[DFT (LDA)] ZrNbMoCu in F-43m: DOS within ~0.2 eV of EF = 0.839 states/eV per atom, ⟨vF⟩ = 3.890 10⁵ m/s
[rVV10] Sn₃GeO₄ in P1, triclinic: highest phonon frequency at q = 0 for the cell used in the calculation = 517.4 1/cm, formation energy referenced to the Pca21 phases of GeO and SnO = -5.032 meV per atom
[r²SCAN+rVV10] GaZn₂Au₆Hf₃ in Immm, orthorhombic (remark: doubtful: it includes the strain energy of another functional's geometry): E_f = -0.47 eV/atom
[DFT-PBEsol] Si₃Se₄ in Pbam, orthorhombic, uniaxial strain ∥ [010]: +0.8% (remark: doubtful: it relaxed to a cell whose proportions differ from the given one's by over 8%): lowest zone-center optical phonon frequency (negative if imaginary) = 44.44 1/cm
[DFT-r2SCAN] In2P2S2Te5Se in P1 (remark: without LO-TO splitting): highest phonon wavenumber at q = 0 (without LO–TO splitting) = 518 1/cm
[vdW-DF-cx] hexagonal Sc3In in P63/mmc: volume = 22.4 Å³/atom [measured: volume 23.13 Å³/atom (diffraction)]
[rMS-RPBEl] Zn₂PtLa in R3m, rhombohedral: DOS within ~0.2 eV of EF = 0.599 states/eV per atom, ⟨vF⟩ = 4.571 10⁵ m/s
[TPSS] Ta₂BaO₆ in P-31m, trigonal: theoretical minimum vertical band gap = 4.479 eV [measured: Ta2BaO6 (tetragonal, P4/mbm): band gap 3.8 eV]
[B1WC] MgSO₄ in I-4, tetragonal: volume = 17.6 Å³/atom [measured: MgSO4 (Pnma): volume 11.30 Å³/atom (4 K, diffraction)]
[DFT-PBEsol] YPt2Si2 in I4/mmm: lowest zone-center optical phonon frequency (negative if imaginary) = 58.93 1/cm
[DFT-PBEsol] Ga₃InN₂As₂ in R3m, rhombohedral: compression modulus = 85 GPa
[DFT-r2SCAN] Al₄CuCo in R-3m, rhombohedral: ρ(300 K) = 9.7 μΩ cm
[DFT-PBEsol] Mo₂W₂SiGe₇ in I4mm, tetragonal: E_f = -0.18 eV/atom
[PBEsol+DMFT] CrCs₂F₅ in P4/mmm, tetragonal: theoretical E_gap = 4.05 eV
[DFT-r2SCAN] CuSi2P3 in Cm: volume = 17.9 Å³/atom
[DFT-PBEsol] Li₂Ni₃Ti in P4/mmm, tetragonal: volume = 11.6 Å³/atom
[DFT-r2SCAN] RbKS in P42/mmc: lowest zone-center optical phonon frequency (negative if imaginary) = 63.00 1/cm, Tr(κL)/3 at 300 K = 1.696 W m⁻¹ K⁻¹, κL perpendicular to c at 300 K = 1.803 W m⁻¹ K⁻¹, c-axis lattice thermal conductivity at 300 K = 1.484 W m⁻¹ K⁻¹, κl,avg (300 K, no isotope scattering) = 1.701 W m⁻¹ K⁻¹
[DFT-r2SCAN] K₃H₂Cl in P-3m1, trigonal: mass density = 1.663 g/cm3, mean NN distance = 2.923 Å, lattice parameter a = 4.171 Å, unit cell dimension c = 10.26 Å, mean bond length between the Cl site and its 6 nearest neighbours = 3.087 Å
[PET-OMAD-S (machine-learned potential)] Ga₄Ti₂Lu in I4/mmm, tetragonal, ε = +3.6% along [001], all other strain components zero: lowest zone-center optical phonon frequency (negative if imaginary) = 45.84 1/cm
[DFT-PBEsol] Ni₃O₄ in Cmmm, orthorhombic (remark: not the ground state; doubtful): E_f = -0.71 eV/atom
[DFT-r2SCAN] Co4Ga3Ge in P4/mmm, -0.5% uniaxial strain along [110] (remark: without LO-TO splitting): highest phonon wavenumber at q = 0 (without LO–TO splitting) = 253 1/cm
[DFT-HSE06] Mg₂Sr₂SiGe in P4mm, tetragonal: volume = 26.1 Å³/atom
[DFT-r2SCAN] MgAg2GeSe4 in I-42m: mass density = 5.038 g/cm3, mean NN distance = 2.476 Å, lattice parameter a = 5.824 Å, unit cell dimension c = 12.21 Å, mean bond length between the Ge site and its 4 nearest neighbours = 2.384 Å
[r²SCAN+rVV10] Mo₂ReNbSe₈ in Pmm2, orthorhombic (remark: without LO-TO splitting): highest phonon wavenumber at q = 0 (without LO–TO splitting) = 330 1/cm
[DFT-PBEsol] Al₃Pt₄Ti in I4/mmm, tetragonal: E_f = -0.94 eV/atom
[MACE-MPA-0 (machine-learned potential)] Al₃GaSb₂Bi₂ in Fmm2, orthorhombic: compression modulus = 50 GPa
[DFT-r2SCAN] KHI₂ in I4/mcm, tetragonal, biaxial ε∥ = +1.5%, (001) plane: low-frequency dielectric constant = 10.5
[rSCAN] RhAgSe₂ in R3m, rhombohedral: theoretical E_gap = 0.45 eV
[PET-OMAD-S (machine-learned potential)] CdGePAs in R3m, rhombohedral: c44 = 20.41 GPa, Poisson's ratio νH in the Hill approximation = 0.342, isotropic aggregate VP = 4.168 km/s, transverse elastic wave velocity in the polycrystal = 2.042 km/s, θD^el = 236.1 K
[DFT-r2SCAN] Mg2Zn2SSe3 in Pmm2: low-frequency dielectric constant = 8.0
[DFT-HSE06] Hg₂GeSiBi₄ in I-4, tetragonal: DOS within ~0.2 eV of EF = 0.079 states/eV per atom
[DFT-PBEsol] Pb₂CuAs₃ in Cc, monoclinic, biaxial ε∥ = -1.5%, (010) plane: lowest zone-center optical phonon frequency (negative if imaginary) = 28.90 1/cm